## ordered Hf0.5Zr0.5SSe (space group C2/m), atomically thin sheet, N = 2 layers
optB86b-vdW results
EA: 5.45 eV

## GaAl2As3 (space group Imm2), (010) surface, 12.1 Å film
DFT-PBE results
EA: 4.08 eV

## zinc blende CdTe (space group F-43m), (110)-oriented surface, 9.1 Å thick film
DFT (LDA) results
EA: 4.02 eV
experiment: CdTe (F-43m): electron affinity 4.28 eV

## rutile-type ZrO2, (001)-oriented surface, 4.8 Å thick film
HSE06@PBE results
EA: 1.54 eV
experiment: ZrO2 (phase not stated): electron affinity 2.4 eV

## BAlN2 (space group P3m1), (11-20)-oriented surface, 7.1 Å thick film
MS2 results
EA: 2.34 eV

## ZnS, (10-10)-oriented slab, ≈13-Å-thick layer
PBE+D3(BJ) results
EA: 3.85 eV

## Li3PS4 (space group I-42m), (100)-oriented surface, 8.3 Å thick film
DFT-PBEsol results
EA: 3.73 eV

## ordered Sc0.5In0.5N (space group R-3m), (11-20)-oriented surface, 9.8 Å thick film
DFT-PBEsol results
EA: 3.77 eV

## CaMg2Sb2 (space group P-3m1), (10-11) surface, 10.6 Å film
rSCAN results
EA: 3.94 eV

## thortveitite-type In2Si2O7, (110)-oriented surface, 15.6 Å thick film
PBE0@PBE results
EA: 4.15 eV

## TlGaSeTe (space group R3m), atomically thin sheet, N = 2 layers
DFT (LDA) results
remark: doubtful
EA: 3.86 eV

## Si3GeC2O4 (space group C2), sheet, 1 layer
r2SCAN+D3(BJ) results
remark: doubtful
EA: 4.15 eV

## ScSbSe2Te (space group R3m), atomically thin sheet, 1 ML
HSEsol results
remark: doubtful
EA: 4.75 eV

## 1T-HfS2 (space group P-3m1), sheet, 2 layers
optB88-vdW results
EA: 5.39 eV

## Sb2SeTe2 (space group Cm), atomically thin sheet, N = 2 layers
rev-vdW-DF2 results
remark: doubtful
EA: 4.90 eV

## Sc5InN6 (space group C2/m), (100)-oriented surface, 6.8 Å thick film
DFT-PBEsol results
EA: 3.06 eV

## wurtzite AlN (space group P6_3mc), (11-20)-oriented surface, 4.7 Å thick film
vdW-DF-cx results
EA: 3.39 eV
experiment: AlN (P63mc): electron affinity 1.9 eV

## ε-GaTe (space group P-6m2), sheet, 1 layer
DFT-HSE06 results
EA: 3.51 eV

## BiSbSeTe2 (space group R3m), sheet, 2 layers
PBE+D3(BJ) results
remark: doubtful
EA: 4.41 eV

## B2AsSb (space group R3m), (11-20)-oriented surface, 7.0 Å thick film
PBE+D4 results
EA: 4.47 eV

## ordered Ga0.2Al0.8P (space group I-4), (100)-oriented surface, 8.6 Å thick film
HSE06@PBE results
EA: 4.67 eV

## Ga4AlAs5 (space group Cm), (11-20) surface, 8.1 Å film
DFT-r2SCAN results
EA: 3.97 eV

## 2H-SnS2, atomically thin sheet, 1 ML
DFT-r2SCAN results
EA: 5.33 eV
experiment: SnS2 (P-3m1): electron affinity 4.24 eV

## BiSb (space group R3m), (11-20)-oriented surface, 13.3 Å thick film
DFT-PBEsol results
EA: 4.27 eV

## rock salt PbTe, (110)-oriented surface, 9.1 Å thick film
HSE06@PBE results
EA: 3.66 eV
experiment: PbTe (Fm-3m): electron affinity 4.7 eV

## BaMg2P2 (space group P-3m1), (11-20) surface, 11.0 Å film
PBE+D4 results
EA: 2.85 eV

## alpha-PbO2-type TiO2, (001)-oriented surface, 4.9 Å thick film
DFT-HSE06 results
EA: 3.99 eV
experiment: TiO2 (rutile, P42/mnm): electron affinity 4 eV (single crystal, derived from Au barrier height, assuming effective mass 9 m0, Au Schottky barrier)

## alpha-CuInSe2, (110)-oriented surface, 6.1 Å thick film
DFT-HSE06 results
EA: 4.24 eV
experiment: CuInSe2 (I-42d): electron affinity 4.58 eV

## TiPtSe2STe, atomically thin sheet
DFT-r2SCAN results
remark: doubtful
EA: 4.62 eV

## ordered Sn0.5Ge0.5Bi2S4 (space group C2/m), atomically thin sheet, 1 ML
DFT-HSE06 results
EA: 5.20 eV

## hexagonal BaCl2, (10-10)-oriented surface, 20.7 Å thick film
DFT-r2SCAN results
EA: 2.01 eV

## CdBr2, atomically thin sheet
DFT-PBE results
EA: 4.07 eV